{"compound": "ordered Zr0.5Ti0.5Au3", "space_group": "C2/m, No. 12", "method": "r2SCAN", "magnetic moment per atom [μ_B/atom]": 0.0}
{"compound": "ZrPtIn", "space_group": "P-62c, No. 190", "method": "r2SCAN", "per-atom electron population of the occupied In(5p) states": 2.4, "band center ε_5p − EF of occupied In states [eV]": -3.10}
{"compound": "PdGa12Al6", "space_group": "R-3, No. 148", "method": "r2SCAN", "absolute value of eQV_zz/h at the aluminum nucleus [MHz]": 5.38, "position of the highest-frequency peak in the aluminum NQR spectrum [MHz]": 1.52}
{"compound": "TlErCdCl6", "space_group": "P-31c, No. 163", "method": "r2SCAN+rVV10", "remark": "4f levels left out", "calculated bandgap energy [eV]": 4.0}
{"compound": "Ag4ZnPd3O8", "space_group": "C2/m", "method": "r2SCAN", "per-atom electron population of the occupied O(2p) states": 5.0, "band center ε_2p − EF of occupied O states [eV]": -5.02}
{"compound": "NbW3Mo8", "space_group": "Cmmm", "method": "r2SCAN", "Im ε_inter at ħω = 0.5 eV": 25, "Im ε_inter at ħω = 0.75 eV": 23, "Im ε_inter at ħω = 1 eV": 23, "Im ε_inter at ħω = 1.25 eV": 23, "Im ε_inter at ħω = 1.5 eV": 28, "Im ε_inter at ħω = 2 eV": 29}
{"compound": "Np2O2Br5", "space_group": "C2/m", "method": "r2SCAN+U", "principal EFG component Vzz at the O site [×10²¹ V/m²]": 2.33, "EFG asymmetry parameter η at the O site": 0.48, "absolute value of eQV_zz/h at the oxygen nucleus [MHz]": 1.44, "position of the highest-frequency peak in the oxygen NQR spectrum [MHz]": 0.416}
{"compound": "AmCm3V4O16", "space_group": "C222, No. 21", "method": "r2SCAN", "per-atom electron population of the occupied Am(6d) states": 1.1, "VBM-referenced center of mass of the occupied Am 6d partial DOS [eV]": -4.60, "per-atom electron population of the occupied Am(5f) states": 6.1, "VBM-referenced center of mass of the occupied Am 5f partial DOS [eV]": -0.58, "occupation number n_6d per Cm atom": 1.1, "centroid of the occupied Cm 6d PDOS (VBM set to zero) [eV]": -4.54}
{"compound": "PdF2-type CoF2", "method": "r2SCAN+U", "antiferromagnetic-to-paramagnetic transition temperature [K]": 10, "magnetic transition temperature from mean-field theory (MFT) [K]": 29, "Weiss temperature [K]": -85, "bandwidth of spin-wave excitations [meV]": 9.7, "measured": "CoF2 (P42/mnm): Néel temperature 38 K (by inelastic neutron scattering, on a powder); CoF2 (rutile, P42/mnm): Curie-Weiss temperature -52.7 K (magnetic susceptibility)"}
{"compound": "LiBaHoTe3", "space_group": "Cmcm, No. 63", "method": "r2SCAN+rVV10", "mh* along c [m0]": 0.28, "hole effective mass along a [m0]": 0.81, "hole mass along the b-axis [m0]": 1.0}
{"compound": "C8H14ClNO", "space_group": "P2_1, No. 4", "method": "r2SCAN+rVV10", "electron effective mass along the a axis [m0]": 2.1, "effective mass of electrons along the crystallographic b axis [m0]": 2.8}
{"compound": "MnSnBr4", "space_group": "C2/m, No. 12", "method": "HSE06", "calculated bandgap energy [eV]": 3.0}
{"compound": "KNaOsO4", "space_group": "I-4", "system": "189Os Mössbauer spectrum", "method": "r2SCAN", "Os Mössbauer isomer shift with respect to the ¹⁸⁹Ir source [mm/s]": -3.53}
{"compound": "Tl2IrF6", "space_group": "P-3m1, No. 164", "method": "r2SCAN", "V/N [Å³/atom]": 16}
{"compound": "Eu3V2O3S4", "space_group": "P63", "method": "r2SCAN", "formation energy [eV atom⁻¹]": -2.4}
{"compound": "BaPdIn2", "space_group": "Cmcm, No. 63", "method": "r2SCAN", "CIE L*": 76, "a*": 0.00, "CIE 1976 b* coordinate": 1, "metric chroma C*ab": 1}